Simulation summary

Compound, Space group, Theory, Remark, Computed bandgap [eV], measured
BeRh₂O₄, #227, r²SCAN, -, 1.37, -
chromium vanadate-III, -, HSE06, -, 3.73, "band gap 2.62 eV (orthorhombic CrVO4-type (phase III), powder, 300 K, optical absorption)"
LaMg₂NbN₄, #31, DD-RSH-CAM with spin-orbit coupling, -, 3.95, -
Rb₂SnTe₄, #12, DD-RSH-CAM with spin-orbit coupling, -, 1.62, -
Pt₉AuAs₂Se₆, #1, GGA-PBEsol, -, 0.00, -
lutetium tungstate, #230, r²SCANh, -, 5.95, -
BaSrZr₂SeS₅, #26, r²SCANh, -, 1.88, -
ScAsO3, R-3, HSE06, -, 4.21, -
ZnBiSb, #92, r²SCAN, -, 0.54, -
TiSi₅O₁₂, #5, GW (G0W0 from r²SCAN), -, 8.27, -
ErReO5, C2221, PBE0, 4f levels left out, 3.93, -
SiNF₇, #160, HSE06+D3, -, 8.42, -
MgHgZn2Se4, I-42m, HSE06, -, 1.98, -
CsGe8H, P2/m, r²SCAN, -, 0.66, -
PbGeTeS, R3m, HSE06, -, 0.99, -
KCu₃S₂, #164, r²SCAN+rVV10, -, 1.28, "KCu3S2 (C2/m): band gap 1.46 eV (powder, UV-vis absorption)"